Computed values

* AlCaCuSr (space group Cm): r2SCAN cell parameter a 7.553 angstrom, cell parameter along the b axis 4.363 angstrom, cell length c 8.088 angstrom, volumetric mass density 2.861 g/cm^3, average nearest-neighbor distance 2.865 angstrom, mean bond length at the Cu site for 3-fold coordination 2.518 angstrom
* Nb4Si4TaTi (space group P4/m), +0.5% (001) biaxial strain: r2SCAN cell parameter a 6.719 angstrom, cell length c 3.487 angstrom, volumetric mass density 7.517 g/cm^3, average nearest-neighbor distance 2.530 angstrom, distance from silicon to the closest atom in its first coordination shell 2.418 angstrom, maximum first-shell bond length around silicon 2.689 angstrom
* Mg2S4SeZn3 (space group Imm2): r2SCAN cell parameter a 3.915 angstrom, cell parameter along the b axis 3.927 angstrom, cell length c 27.86 angstrom, volumetric mass density 3.505 g/cm^3, average nearest-neighbor distance 2.380 angstrom
* CdGaSSb (space group R3m): r2SCAN cell parameter a 4.258 angstrom, cell length c 20.75 angstrom, volumetric mass density 5.136 g/cm^3, average nearest-neighbor distance 2.476 angstrom, mean bond length at the Ga site for 4-fold coordination 2.546 angstrom
* Cu2HgSnTe4 (space group I-42m): r2SCAN cell parameter a 6.258 angstrom, cell length c 12.37 angstrom, volumetric mass density 6.559 g/cm^3, average nearest-neighbor distance 2.644 angstrom, distance from mercury to the closest atom in its first coordination shell 2.847 angstrom, maximum first-shell bond length around mercury 2.847 angstrom; vs observed: a = 6.191 Å (tetragonal), density = 6.76 g/cm³ (stannite, 300 K, X-ray)
* AsCu3S4 (space group P-43m): r2SCAN cell parameter a 5.259 angstrom, volumetric mass density 4.497 g/cm^3, average nearest-neighbor distance 2.274 angstrom, distance from sulfur to the closest atom in its first coordination shell 2.270 angstrom, maximum first-shell bond length around sulfur 2.298 angstrom; vs observed: AsCu3S4 (enargite, Pmn21): density = 4.4 g/cm³ (X-ray cell)
* CdHg2Te4Zn (space group P3m1): r2SCAN cell parameter a 4.550 angstrom, cell length c 15.03 angstrom, volumetric mass density 6.713 g/cm^3, average nearest-neighbor distance 2.772 angstrom
* As4Se3 (space group R-3m), +0.75% [1-100] uniaxial strain: r2SCAN+D3(BJ) cell parameter a 3.768 angstrom, cell length c 39.13 angstrom, volumetric mass density 5.580 g/cm^3, average nearest-neighbor distance 2.611 angstrom, distance from arsenic to the closest atom in its first coordination shell 2.529 angstrom, maximum first-shell bond length around arsenic 2.782 angstrom
* Ga3AlAsSb3 (space group Pmm2), +2.4% biaxial strain in the (100) plane: r2SCAN cell parameter a 4.214 angstrom, cell parameter along the b axis 8.737 angstrom, cell length c 6.151 angstrom, volumetric mass density 4.960 g/cm^3, average nearest-neighbor distance 2.593 angstrom, distance from gallium to the closest atom in its first coordination shell 2.534 angstrom
* CMgO3 (space group P321): r2SCAN cell parameter a 4.617 angstrom, cell length c 7.614 angstrom, volumetric mass density 2.989 g/cm^3, average nearest-neighbor distance 1.452 angstrom, distance from magnesium to the closest atom in its first coordination shell 2.089 angstrom, maximum first-shell bond length around magnesium 2.129 angstrom; vs observed: CMgO3 (magnesite, R-3c): density = 3 g/cm³ (specific gravity)
* NaIBr2 (space group P63/mmc): r2SCAN cell parameter a 4.553 angstrom, cell length c 16.58 angstrom, volumetric mass density 3.454 g/cm^3, average nearest-neighbor distance 2.791 angstrom
* ordered Sn0.25Ge0.75 (space group R3m): r2SCAN cell parameter a 4.180 angstrom, cell length c 20.50 angstrom, volumetric mass density 5.403 g/cm^3, average nearest-neighbor distance 2.510 angstrom, distance from germanium to the closest atom in its first coordination shell 2.456 angstrom, maximum first-shell bond length around germanium 2.654 angstrom
* HfNi2Si2 (space group I4/mmm): r2SCAN cell parameter a 3.724 angstrom, cell length c 9.624 angstrom, volumetric mass density 8.762 g/cm^3, average nearest-neighbor distance 2.371 angstrom
* AlGa2Sb3 (space group I-4m2): r2SCAN cell parameter a 4.355 angstrom, cell length c 18.41 angstrom, volumetric mass density 5.057 g/cm^3, average nearest-neighbor distance 2.662 angstrom, distance from antimony to the closest atom in its first coordination shell 2.659 angstrom, maximum first-shell bond length around antimony 2.670 angstrom
* Ba2HgO3 (space group R-3m): r2SCAN cell parameter a 4.026 angstrom, cell length c 29.17 angstrom, volumetric mass density 6.366 g/cm^3, average nearest-neighbor distance 2.348 angstrom
* β-HfMo2O8 (space group C2/c): HSE06 cell parameter a 11.33 angstrom, cell parameter along the b axis 8.012 angstrom, cell length c 7.453 angstrom, volumetric mass density 5.786 g/cm^3, average nearest-neighbor distance 1.816 angstrom, β (conventional cell) 122.3 deg; vs observed: a = 11.414, b = 7.91, c = 7.439 Å (powder X-ray diffraction, on the paper's own axes)